Calculated properties

Q: What does PBE give for InGa₂AsBi₂ [Cm]?
A: The cell volume per atom is 32 Å³ per atom.

Q: What does PBE give for Nb5Al2C3 [R-3m]?
A: The cell volume per atom is 14 Å³ per atom.

Task: estimate the revTPSS result for ordered Ge₀.₈₇₅Si₀.₁₂₅ [P3m1].
Answer: cell volume per atom 23 Å³ per atom

Q: What does PBEsol give for FeNiO₂ [P4/mmm] ((001) plane strained biaxially by -2.25%)?
A: The cell volume per atom is 9 Å³ per atom.

Task: estimate the r2SCAN result for wurtzite AlN [P63mc] (-1.6% uniaxial strain along [0001]).
Answer: cell volume per atom 10 Å³ per atom
Measurements on unstrained AlN (P63mc) find a volume of 10.43 Å³/atom (diffraction).

Q: What does PBE give for cubic germanium monoselenide?
A: The cell volume per atom is 23 Å³ per atom.
Experiment gives GeSe (Pnma) a volume of 22.91 Å³/atom (diffraction).

Q: What does PBEsol give for HT-lithium cobaltate?
A: The cell volume per atom is 8 Å³ per atom.
When it is measured, the volume is 8.04 Å³/atom (298 K, diffraction).

Q: What does PBEsol give for LiAgSnNi₃O₈ [R3m]?
A: The cell volume per atom is 11 Å³ per atom.

Task: estimate the LDA result for TiIrO3 [R3c].
Answer: cell volume per atom 10 Å³ per atom

Q: What does PBEsol give for AlGaO₃ [R32]?
A: The cell volume per atom is 9 Å³ per atom.

Q: What does PBE give for ordered Cd₀.₅Zn₀.₅O [P3m1]?
A: The cell volume per atom is 14 Å³ per atom.

Q: What does PET-OMAD-S (machine-learned potential) give for Ga₂NP [R3m]?
A: The cell volume per atom is 15 Å³ per atom.

Q: What does PET-MAD-S 1.6 (machine-learned potential) give for LiAg₅Pb₂ [Pm]?
A: The cell volume per atom is 20 Å³ per atom.

Q: What does PBE give for Zn₂CdO₃ [Cmc2₁]?
A: The cell volume per atom is 14 Å³ per atom.

Q: What does PBEsol give for TaW₄C₅ [P6̄m2]?
A: The cell volume per atom is 10 Å³ per atom.

Q: What does r2SCAN give for ordered PtGe₀.₅Si₀.₅ [Pmma] ((001) plane strained biaxially by -2%)?
A: The cell volume per atom is 15 Å³ per atom.